Calculated properties

Compound  Space group  Method  Calculated band gap [eV]  measured
trigonal CdTiSnS4Cl2  P3m1  hybrid DFT (HSE06)  1.43  -
RuIn3  P42/mnm  DD-r2SCANH with spin-orbit coupling  0.55  -
monoclinic bismuth sulphide  P2_1/m  DD-r2SCANH with spin-orbit coupling  1.20  Bi2S3 (Pnma): band gap 1.3 eV (298 K)
Cs6Si43H6  R32  hybrid DFT (HSE06)  0.64  -
zinc-blende boron nitride  -  an optimally tuned hybrid  6.64  band gap 6.36 eV (cubic)
rhombohedral GaAlO3  R-3  hybrid DFT (HSE06)  6.08  GaAlO3 (alloy, R-3c): band gap 6.45 eV (film, XPS energy-loss onset)
tetragonal ordered K0.5Na0.5Si  I4_1/acd  hybrid DFT (HSE06)  1.47  -
cubic Th4C3  Pm-3m  DFT-PBEsol  0.00  -
layered α-lithium aluminium oxide  -  DD-RSH-CAM  10.63  -
monoclinic ordered Cs0.5Rb0.5Al3GeSb2  C2/c  hybrid DFT (HSE06)  0.38  -
Sb4Se3S3  P21/m  hybrid DFT (HSE06)  1.53  Sb4Se3S3 (alloy, Pnma): band gap 1.33 eV (nanostructure, optical absorption)
trigonal Pt7Te2Se6  P-3m1  rev-vdW-DF2  0.00  -
orthorhombic manganese(IV) oxide  Pbcn  hybrid DFT (HSE06)  2.40  MnO2 (P42/mnm): band gap 0.26 eV (powder)
monoclinic Cu2HgSiSe3S  Cm  DFT (r2SCAN)  0.37  -
MgBe3S4  Pmn21  r2SCAN+rVV10  4.33  -
Sc3InS6  R3  hybrid DFT (HSE06)  2.41  -